Computed values

[SevenNet-0 (machine-learned potential)] β-manganese monoboride, +1.5% equibiaxial strain in (001): atomic volume = 8.5 Å³ per atom [measured: unstrained MnB (Pnma): volume = 8.59 Å³/atom (300 K, diffraction)]
[DFT (PBEsol)] MgCd2Hg3Se6 in #156, +3% uniaxial deformation along [1-100]: atomic volume = 28.4 Å³ per atom
[PET-OMat-S (machine-learned potential)] Na2HPO4 in P21, +0.5% uniaxial strain along [010]: atomic volume = 11.9 Å³ per atom
[PBEsol+D3(BJ)] SnGe8Si in Cm: atomic volume = 23.2 Å³ per atom
[DFT-LDA] Fe2CoMnB2 in Fmm2: atomic volume = 8.3 Å³ per atom
[DFT (PBEsol)] GaAl3O6 in R-3, R-3 order with 12% unlike pairs: atomic volume = 8.9 Å³ per atom
[r²SCAN+D3(BJ)] ordered MoS1.5Se0.5 in #156: atomic volume = 18.5 Å³ per atom
[MEAM (force field)] dhcp palladium, +3% equibiaxial strain in (0001): atomic volume = 15.2 Å³ per atom [measured: unstrained Pd (Fm-3m): volume = 14.71 Å³/atom (diffraction)]
[GFN1-xTB (tight binding)] SnGeSi in #44, +1.6% equibiaxial strain in (100): atomic volume = 26.1 Å³ per atom
[PET-OMat-S (machine-learned potential)] NiPtAg2Au4 in P4/mmm: atomic volume = 16.8 Å³ per atom
[PBE+D3(BJ)] Sb2STe2 in R3m, -0.5% biaxial strain in the (0001) plane: atomic volume = 28.3 Å³ per atom
[EAM (force field)] Fe3Co2Ni in #164, +2.25% equibiaxial strain in (0001): atomic volume = 11.8 Å³ per atom